Simulation summary

cadmium mercury sulfide CdHgS2 in P-4m2, tetragonal, P = 8 GPa / hybrid DFT (HSE06) / calculated band gap 1.34 eV
ferroelectric lithium tantalate, ε_biax = +0.8% in the (10-10) plane / PET-MAD-S 1.6 (machine-learned potential) / strain energy E_s 1.161 meV/atom / average in-plane normal stress (+ tensile, − compressive) 2.240 GPa
CoSnSi in F-43m / DFT (PBEsol) (remark: without LO-TO splitting) / highest Γ-point phonon frequency 240 cm-1
lutetium copper oxide LuCuO2 in P6_3/mmc, hexagonal, -1.5% biaxial strain in (10-10), no Poisson relaxation / DFT (r2SCAN) / mean NN distance 1.895 Å / d_min(Lu–first shell) 2.205 Å / first-shell Lu bond distance (max.) 2.215 Å
TaRu2In in Fm-3m / RPA@r²SCAN / heat of formation -0.42 eV atom⁻¹
lithium zirconium rhodium silicide LiZrRhSi in F-43m, cubic / HSE12s / calculated E_g (direct) 2.543 eV
intermetallic HfIrPtAu in Pmmm, orthorhombic / vdW-DF3-opt1 / average DOS within approximately ±0.2 eV of the Fermi level 0.111 states/eV per atom
Pt2CuIn in Cmmm / DFT (PBEsol) / lowest zone-centre optic mode frequency (negative when imaginary) 41.11 cm-1 / electron-phonon coupling constant λ 0.185 / electronic MFP λ_e (T = 300 K) 19.01 nm
hafnium molybdenum germanide HfMo5Ge2 in P-4m2, tetragonal / r²SCAN+SOC / heat of formation -0.21 eV atom⁻¹
NbLi2PO6 in R-3, rhombohedral / DFT (r2SCAN) / m_h* (harmonic average over directions) 2.033 m₀
B2 RuAl in Pm-3m, -1.5% biaxial strain in the (110) plane / vdW-DF3-opt2 (remark: without LO-TO splitting) / highest Γ-point phonon frequency 346 cm-1
post-perovskite MgGeO3 in Cmcm / DFT (r2SCAN) / a-axis lattice constant 2.809 Å / lattice parameter b 9.342 Å / lattice parameter c 6.931 Å / ρ 5.292 g/cc / mean NN distance 1.929 Å / d_min(O–first shell) 1.899 Å [measured: MgGeO3 (ilmenite, R-3): density 4.97 g/cm³]
bismuth tantalum niobium oxide Bi2TaNbO8 in P2, monoclinic / AM05 / average electron effective mass 1.44 m₀
Hg2SiTe4 in I-42m, tetragonal / DFT-LDA / heat of formation -0.09 eV atom⁻¹
BSF in Amm2, orthorhombic / PBEsol+D3(BJ) / heat of formation -1.44 eV atom⁻¹
FePtAl2 in P4/mmm / MACE-MPA-0 (machine-learned potential) / Hill-averaged shear modulus G_H 86.28 GPa / E_Hill 228.9 GPa / C11 271.2 GPa / C12 183.0 GPa / C13 182.5 GPa / C33 352.2 GPa
La4PSbBi2 in P2/m, monoclinic / PET-MAD-S 1.6 (machine-learned potential) / bulk modulus B 47 GPa
NbZr3Si2C2 in P3m1, trigonal / HSEsol / average DOS within approximately ±0.2 eV of the Fermi level 0.411 states/eV per atom
HfTiN2S in I4mm, -0.5% biaxial strain in the (001) plane / DFT-LDA / calculated E_g (direct) 0.541 eV
Ir2NiSi6 in P-3m1 / SevenNet-l3i5 (machine-learned potential) / heat of formation -0.46 eV atom⁻¹
boron monoselenide in R-3m, rhombohedral, ε_biax = +2% in the (0001) plane / MACE-MPA-0+D3(BJ) (machine-learned potential) / volume per atom 17.9 Å3/atom
SO2 in P212121, +1.5% shear strain between [001] and [010] / rVV10 / lowest zone-centre optic mode frequency (negative when imaginary) 58.62 cm-1
Cd4STeSe2 in Pc / DFT (r2SCAN) / volume per atom 29.4 Å3/atom
intermetallic CoPt3 in Pm-3m, cubic / DFT (r2SCAN) (remark: doubtful) / net magnetization 0.73 μB per atom [measured: saturation moment per atom 0.7 μB]